Computed values

| formula | symmetry | system | functional | remark | result | observed |
|---|---|---|---|---|---|---|
| hexagonal PtZn2Si | P6_3/mmc | - | BEEF-vdW | - | calculated band gap 0.00 eV | - |
| Cs2PbBr2ClI | I4mm | - | LDA | - | calculated band gap 2.04 eV | - |
| tetragonal Mg2WRh3 | P4/mmm | - | HSE06 | - | calculated band gap 0.00 eV | - |
| triclinic Ta8MnMo | P-1 | at 2.5 gigapascals | PBEsol | without LO-TO splitting | highest zone-center phonon frequency 236 cm⁻¹ | - |
| hexagonal ScCu2Ga3 | P6/mmm | - | PBEsol | - | calculated band gap 0.00 eV | - |
| rhombohedral Hg2Zn4S5Se | R3m | +2% biaxial strain in (0001), no Poisson relaxation | HSE06 | - | calculated band gap 1.50 eV | - |
| rhombohedral GaS | R-3m | -3% uniaxial deformation along [11-20] | MACE-MPA-0+D3(BJ) (machine-learned potential) | - | energy relative to the unstrained cell 6.703 meV/atom; uniaxial stress, positive in tension -3.324 GPa | - |
| Zr2CrFe3 | R-3m | - | HSE06 | not the ground state | calculated band gap 0.00 eV | - |
| tetragonal SrCo2In2 | I4/mmm | - | r2SCAN | - | volume 20.4 Å³ per atom | - |
| InGaAl2AsPSb2 | P1 | - | r2SCAN | - | formation energy -0.34 eV per atom | - |
| rhombohedral CaMgAsI | R-3m | - | PET-OMat-S+D3(BJ) (machine-learned potential) | - | shear modulus (Hill average) 15.32 GPa; Young's modulus (Hill average) 38.92 GPa; elastic constant C11 69.20 GPa; elastic constant C12 23.16 GPa; elastic constant C13 12.20 GPa; elastic constant C33 36.72 GPa | - |
| trigonal KSrTlCl6 | P312 | - | HISS | - | calculated smallest direct gap 4.340 eV | - |
| trigonal Zr5WC3 | P3m1 | - | r2SCAN+SOC | - | volume 16.4 Å³ per atom | - |
| tetragonal Sr2Fe2OSe2F2 | I4/mmm | at 12 gigapascals | HSE06 | doubtful | calculated band gap 1.08 eV | - |
| trigonal Sc3Sb2Se | P-3m1 | - | PBEsol | - | volume 22.8 Å³ per atom | - |
| orthorhombic ordered ScAs0.75Sb0.25 | Cmmm | - | PET-OMAD-S (machine-learned potential) | - | shear modulus (Hill average) 45.63 GPa; Young's modulus (Hill average) 115.2 GPa; Poisson's ratio (Hill average) 0.263; longitudinal speed of sound in a polycrystal 5.215 km/s; transverse speed of sound in a polycrystal 2.959 km/s; elastic Debye temperature 355.2 K | - |
| NaCaAsO4 | I-4 | - | SevenNet-l3i5 (machine-learned potential) | - | volume 18.0 Å³ per atom | NaCaAsO4 (Pnma): volume 14.32 Å³/atom (173 K, diffraction) |
| HgP2 | P63/mmc | - | WC | - | density of states within about 0.2 eV of the Fermi level 0.140 states/eV per atom | - |
| Zn6GeO8 | Fm-3m | - | r2SCAN | - | formation energy -1.60 eV per atom | - |
| rhombohedral ordered InP0.25Sb0.75 | R3m | - | HSE06 | - | formation energy -0.21 eV per atom | - |
| Heusler Co2MnGa | Fm-3m | +4.5% uniaxial strain along [111] | HISS | doubtful | energy relative to the unstrained cell 15.55 meV/atom; uniaxial stress, positive in tension 7.738 GPa | - |
| HfB | Cmcm | - | r2SCAN | - | formation energy -0.79 eV per atom | HfB (phase not stated): formation enthalpy -47 kcal/mol (298 K) |
| tetragonal GaAsO4 | I-4 | - | PBEsol | without LO-TO splitting | highest zone-center phonon frequency 883 cm⁻¹ | - |
| thortveitite-type Sc2Ge2O7 | C2/m | - | mTASK | - | calculated smallest direct gap 6.354 eV | - |
| orthorhombic In4AlP3Sb2 | Imm2 | - | HSE06 | - | lattice constant a 4.281 Å; lattice constant b 4.308 Å; lattice constant c 30.37 Å; density 4.879 g/cm³; mean distance to the nearest neighbour 2.600 Å; shortest distance from Sb to its first shell of neighbours 2.644 Å | - |
| WH | P63/mmc | - | r2SCAN | - | lowest optical phonon at the zone centre (negative if imaginary) 143.1 cm⁻¹ | - |
| tetragonal RuCd2 | P4/mmm | - | r2SCAN | - | net magnetic moment 0.16 μB per atom | - |
| Sc2MoAl5 | I4mm | on the lattice of Sc2MoGa5 | r2SCAN | - | density of states within about 0.2 eV of the Fermi level 0.432 states/eV per atom | - |
| α-AgGaO2 | - | - | PBEsol | without LO-TO splitting | highest zone-center phonon frequency 653 cm⁻¹ | highest zone-centre phonon 674 cm⁻¹ (3-layer polytype, powder, Raman) |
| MoSn3S7Se | P3m1 | - | HSE06 | doubtful: it includes the strain energy of another functional's geometry | formation energy -0.37 eV per atom | - |
| orthorhombic Li2SnO3 | Cmmm | -1.2% uniaxial deformation along [100] | r2SCAN | - | volume 10.3 Å³ per atom | - |
| TiSnS4 | P3m1 | -3% biaxial strain in the (0001) plane, other dimensions held | rVV10 | without LO-TO splitting | highest zone-center phonon frequency 373 cm⁻¹ | - |